Calculated properties

brownmillerite Fe2O5Sr2 (space group Pbcm), +0.8% uniaxial strain along [010] by r2SCAN -> lattice constant a 5.432 Å, lattice constant b 11.26 Å, lattice constant c 15.92 Å, density 5.005 g/cm³, mean distance to the nearest neighbour 2.029 Å, shortest distance from O to its first shell of neighbours 1.866 Å; vs observed: Fe2O5Sr2 (Pbcm): a = 5.523 Å (single crystal, 100 K, single-crystal synchrotron X-ray diffraction, on the paper's own axes)
F6GeKRb (space group P312) by r2SCAN -> bulk modulus 21 GPa